Calculated properties

We ran r2SCAN+SOC on HfScAu8Zn2 (P-1) (at 4.5 gigapascals) and found that its average volume per atom is 16.8 A^3/atom.

When ThCr2Si2-type SrCo2Si2 (+0.5% (001) biaxial strain) is calculated with r2SCAN+rVV10, the average volume per atom is 16.3 A^3/atom.

We ran PBEsol on LiGe2H3O5 (P1) and found that its average volume per atom is 12.6 A^3/atom.

When BaCu2SiSe2Te2 (C2) is calculated with HSE12s, the average volume per atom is 27.9 A^3/atom.

When Au2CdSiSe3Te (Cm) is calculated with r2SCAN, the average volume per atom is 26.6 A^3/atom.

When Ag2HgGeS2Te2 (C2) is calculated with r2SCAN, the average volume per atom is 27.1 A^3/atom.

When CoInO4 (P21/c) is calculated with HISS, the average volume per atom is 10.0 A^3/atom.

When HfCoNiSi3 (R3m) (at 8 GPa) is calculated with PET-OMat-S (machine-learned potential), the average volume per atom is 13.9 A^3/atom.

We ran mBEEF on ScHfIrAg (F-43m) and found that its average volume per atom is 17.9 A^3/atom.

When Cu is calculated with HSEsol, the average volume per atom is 11.5 A^3/atom. Experimentally, Cu (Fm-3m) has a volume of 11.81 Å³/atom (diffraction).

We ran r2SCAN on Li7TaO6 (R3) (+1.2% (0001) biaxial strain) and found that its average volume per atom is 9.3 A^3/atom.

When D022 NbAl3 (I4/mmm) (-2.4% biaxial strain in the (110) plane) is calculated with optB88-vdW, the average volume per atom is 15.5 A^3/atom.

When Ru4GeSi3 (R3) is calculated with optB86b-vdW, the average volume per atom is 13.5 A^3/atom.

We ran MACE-MPA-0 (machine-learned potential) on DyMn2Si2 (I4/mmm) and found that its average volume per atom is 15.7 A^3/atom.

We ran HSE12 on Cr5Cu (P2/m) and found that its average volume per atom is 11.2 A^3/atom.

We ran PET-OMat-S (machine-learned potential) on SrAg4Sb2 (R-3m) and found that its average volume per atom is 24.0 A^3/atom. In experiments on it, the volume is 23.19 Å³/atom (295 K, diffraction).

We ran r2SCAN on Mo2Si2C (P6_3/mmc) and found that its average volume per atom is 13.9 A^3/atom.

We ran vdW-DF on ordered BaTeSe0.5S0.5 (P1) (+1.2% (001) biaxial strain) and found that its average volume per atom is 39.9 A^3/atom.

When SnPbTe2 (P4/mmm) is calculated with optB88-vdW, the average volume per atom is 35.4 A^3/atom.

When TaMoVCrC2 (P4mm) is calculated with PBEsol, the average volume per atom is 11.2 A^3/atom.

When HfPt2Ga (P6_3/mmc) (-0.75% (11-20) biaxial strain) is calculated with HSE06, the average volume per atom is 16.9 A^3/atom.

We ran r2SCAN+SOC on Cu3Al (R-3m) and found that its average volume per atom is 12.4 A^3/atom.

When CaZnGa2Si (Imm2) is calculated with PET-OMat-S (machine-learned potential), the average volume per atom is 19.6 A^3/atom.

We ran PBEsol on hexagonal Pd2Ge (P-62m) and found that its average volume per atom is 14.7 A^3/atom.